Q: What does r2SCAN0 give for monoclinic potassium hexafluoroyttrate (P21/c) (remark: without LO-TO splitting)?
A: The highest zone-center phonon is 473 cm-1.

In the lab, ZrCl2 (R3m) shows a = 3.382, c = 19.378 Å (3-layer polytype, single crystal, single-crystal X-ray diffraction).
Q: What does B3LYP give for 3R-zirconium(II) chloride (remark: it relaxed far from the starting structure)?
A: The lattice constant a is 3.449 Å and the lattice constant c is 29.159 Å.